Compound & Symmetry & System & measured & Theory & Calculated band gap [eV] \\
\hline
ZnCuRu & #129 & - & - & DFT-HSE06 & 0.00 \\
Cd$_{2}$K$_{2}$OSe$_{2}$ & #12 & (010)-plane biaxial strain: +3%, cell clamped out of plane & - & GW (G₀W₀@r2SCAN) & 2.43 \\
Rh$_{6}$MgSi$_{4}$ & #187 & - & - & DFT-HSE06 & 0.00 \\
ordered ZnS$_{0.5}$Se$_{0.25}$Te$_{0.25}$ & #121 & - & - & M06-SX & 2.43 \\
calcium peroxide (CaO$_{2}$) & #63 & - & - & HISS & 5.60 \\
Bi2TeO6 & Ccce & - & - & PBEsol+D3 & 1.51 \\
wurtzite gallium(III) arsenide & #186 & - & GaAs (phase not stated): band gap 1.43 eV (near room temperature) & WC & 0.29 \\
Ag4Au2TaNbS8 & P-4m2 & -2% biaxial strain in the (001) plane & - & DFT-HSE06 & 2.18 \\
ordered SnS$_{0.5}$Se$_{0.5}$Te & #5 & - & - & DFT-HSE06 & 1.01 \\
AlInW2O8 & P-3m1 & - & - & r2SCAN+rVV10 & 4.63 \\
Pd$_{2}$BaSb & #166 & - & - & DFT-HSE06 & 0.00 \\
ZnTa2O6 & P42/mnm & +3% uniaxial strain along [001] & unstrained ZnTa2O6 (Pbcn): band gap 4.36 eV & DFT-r2SCAN & 3.27 \\
GaK$_{4}$Br$_{5}$ & #79 & ε$_{biax}$ = +1% in the (001) plane & - & MN12-SX & 4.19 \\
ordered Ba$_{0.75}$Ca$_{0.25}$ & #139 & constrained to the Ba$_{3}$Sr lattice & - & HSE03 & 0.00 \\
ReNiPdSe6 & P312 & on the lattice of MnNiPdSe6 & - & DFT-r2SCAN & 0.00 \\
Al$_{2}$GaBN$_{4}$ & #82 & ε$_{biax}$ = -1% in the (001) plane & - & DFT (LDA) & 3.08 \\
AlScGe & #63 & - & - & DFT-HSE06 & 0.00 \\
2H-tungsten disulphide & - & under 4 GPa pressure & WS2 (P63/mmc) at ambient pressure: band gap 1.4 eV (indirect, bulk) & HSE06+D3(BJ) & 1.30 \\
Al$_{2}$InN$_{3}$ & #156 & ε$_{biax}$ = +1.5% in the (10$\bar{1}$0) plane & - & HISS & 2.68 \\
A-type Y2O3 & P-3m1 & +1.8% shear strain between [0001] and [11-20] & unstrained Y2O3 (cubic, Ia-3): band gap 5.6 eV & TASK & 5.67 \\
Zn4Se3Te & Pmm2 & - & - & SOGGA11-X & 3.93 \\
ScC2 & P6/mmm & on the lattice of ScB2 & - & HSE03 & 0.00 \\
Al$_{2}$GaN$_{3}$ & #36 & - & Al2GaN3 (alloy, P63mc): band gap 4.87 eV (film, optical transmittance and reflectance) & DFT-HSE06 & 4.79 \\
AlB$_{2}$N$_{2}$P & #156 & - & - & rVV10 & 0.00 \\